MACE-MPA-0 (machine-learned potential) predicts that RbKH2I4 (space group I422) (I422 order with 100% unlike pairs) has a volume of 38 Å³ per atom. MACE-MPA-0 (machine-learned potential) predicts that orthorhombic Ni5Au6 (space group #71) has a volume of 15 Å³ per atom. r2SCAN meta-GGA predicts that monoclinic CdMgCa2Sr2P4 (space group #8) has a volume of 25 Å³ per atom. r2SCAN meta-GGA gives tetragonal Co6WMoTi8 (space group #139) (remark: doubtful: a missing or small moment may come from starting with too little spin, or none) a volume of 14 Å³ per atom. HSE06+D3 gives monoclinic C3BrN (space group #11) a volume of 20 Å³ per atom. SevenNet-0 (machine-learned potential) predicts that triclinic Zn2Be2HgSTe4 (space group #1) has a volume of 26 Å³ per atom. Experimentally, NaScO2 (R-3m) has a volume of 11.77 Å³/atom (diffraction). r2SCAN meta-GGA predicts that NaScO2 (space group P63/mmc) has a volume of 12 Å³ per atom. HSE06 hybrid DFT predicts that Cd4HgSe5 (space group I-4) has a volume of 29 Å³ per atom. PET-OMat-S (machine-learned potential) gives trigonal Mo3NbCN3 (space group #156) a volume of 10 Å³ per atom. r2SCAN+D3(BJ)-ATM gives CCl2F3I (space group Cmce) (+2.4% uniaxial strain along [001]) a volume of 21 Å³ per atom. r2SCAN+D4 predicts that orthorhombic C5H10CdN4O4S2 (space group #19) (remark: doubtful: the cell isn't fully relaxed) has a volume of 11 Å³ per atom. Experiment gives unstrained SnSe (Fm-3m) a volume of 27.27 Å³/atom (diffraction). rev-vdW-DF2 predicts that orthorhombic SnSe (space group #62) (under uniaxial strain of -0.75% in the [001] direction) has a volume of 27 Å³ per atom. SCAN+rVV10 predicts that KAgCl3 (space group R-3c) (started as R-3c) has a volume of 25 Å³ per atom. DFT (PBEsol) gives monoclinic Co3Ru7Mo2 (space group #6) a volume of 13 Å³ per atom. SevenNet-l3i5 (machine-learned potential) predicts that tetragonal Cu2Ir4TiZr (space group #123) (under 8 GPa) (remark: doubtful: it relaxed to a cell whose proportions differ from the given one's by over 8%) has a volume of 14 Å³ per atom. PET-MAD-S 1.6 (machine-learned potential) gives Pd2CuIn4 (space group C2/m) (at 1 GPa) a volume of 20 Å³ per atom.